alpha-Bi2O2(SeO3): theory against experiment

Formation energy: calculated: r2SCAN+rVV10, corrected for spin-orbit coupling -1.14 eV/atom; revPBE -0.992 eV/atom; DFT (PBEsol) -1.182 eV/atom; r2SCAN, corrected for spin-orbit coupling -1.082 eV/atom; DFT (PBE) -1.121 eV/atom; PBE0 -1.079 eV/atom; DFT-LDA -1.384 eV/atom; rVV10 -1.268 eV/atom; B3LYP -1.108 eV/atom; optPBE-vdW -1.296 eV/atom; HSE06 hybrid DFT -1.065 eV/atom; r2SCAN+rVV10 -1.257 eV/atom; r2SCAN meta-GGA -1.202 eV/atom; HSE06, corrected for spin-orbit coupling -0.946 eV/atom | lab: -959.49 kJ/mol, or -1.2431 eV/atom (formation enthalpy, 298.15 K, solution reaction calorimetry)
Volume: calculated: PBE0 16.49 Å³/atom; r2SCAN+D3(BJ) 15.83 Å³/atom; r2SCAN+D3(BJ)-ATM 15.9 Å³/atom; optPBE-vdW 16.63 Å³/atom; DFT-LDA 15.16 Å³/atom; HSE06+D3(BJ) 15.54 Å³/atom; DFT (PBEsol) 15.89 Å³/atom; DFT (PBE) 17.02 Å³/atom; PET-OMAD-S+D3(BJ) (machine-learned potential) 15.25 Å³/atom; PET-OMat-S+D3(BJ) (machine-learned potential) 16.06 Å³/atom; rVV10 16.43 Å³/atom; r2SCAN meta-GGA 16.19 Å³/atom; HSE06+D3 15.54 Å³/atom; HSE06 hybrid DFT 16.54 Å³/atom | lab: 15.91 Å³/atom (293 K, diffraction)